DFT results

## Cd2SiO4 (cadmium orthosilicate) (space group Fddd, no. 70)
BLYP results
isotropic shear modulus: 36.6 GPa
isotropic Young's modulus: 97.8 GPa
isotropic Poisson's ratio: 0.335
elastic constant C11: 141 GPa
elastic constant C12: 46.7 GPa
elastic constant C13: 114 GPa

## corundum-type divanadium trioxide (space group R-3c, no. 167)
LAK results
isotropic shear modulus: 101 GPa
isotropic Young's modulus: 261 GPa
isotropic Poisson's ratio: 0.292
elastic constant C11: 336 GPa
elastic constant C12: 137 GPa
elastic constant C13: 151 GPa
experiment: shear modulus 80.18 GPa (α-Al2O3 type (trigonal), single crystal, 273 K, Hill average, ultrasonic pulse), Poisson's ratio 0.294 (α-Al2O3 type (trigonal), single crystal, 298 K, Hill average, ultrasonic pulse), C11 216 GPa (trigonal, single crystal, 293 K, ultrasonic), C12 71 GPa (trigonal, single crystal, 293 K, ultrasonic), C13 148 GPa (trigonal, single crystal, 293 K, ultrasonic)

## MgO (magnesium monoxide)
AM05 results
isotropic shear modulus: 123 GPa
isotropic Young's modulus: 292 GPa
isotropic Poisson's ratio: 0.184
elastic constant C11: 284 GPa
elastic constant C12: 89.0 GPa
elastic constant C13: 89.0 GPa
experiment: shear modulus 132 GPa (ceramic, 298 K, extrapolated to zero porosity), Young's modulus 320 GPa (cubic), Poisson's ratio 0.18 (rock salt, 293 K), C11 297 GPa (rocksalt, quoted experiment), C12 92 GPa (single crystal)

## B2 LaAg
revTPSS results
isotropic shear modulus: 14.9 GPa
isotropic Young's modulus: 41.0 GPa
isotropic Poisson's ratio: 0.379
elastic constant C11: 65.4 GPa
elastic constant C12: 51.9 GPa
elastic constant C13: 51.9 GPa
experiment: C11 60.3 GPa (270 K, elastic constant measurement), C12 43.2 GPa (270 K, elastic constant measurement)